Calculations on BiTe in F-43m with PET-MAD-S 1.6 (machine-learned potential) yield a mean atomic volume of 48 Å³ per atom. When BiTe (P-3m1) is measured, the volume is 33.89 Å³/atom (diffraction).
Calculations on Sc4CoCu3 in P4/mmm with WC (remark: doubtful) yield a magnetic moment of 0.0 Bohr magnetons per atom.
With DFT-r2SCAN, we obtain for the Ag-Cu-Ni-Bi compound AgCu4NiBi2 in Pm, #6 a ΔHf of 0.2 eV atom⁻¹.
With rVV10, we obtain for MnGeSe4 in C2/m, #12 a bulk modulus K of 43 GPa.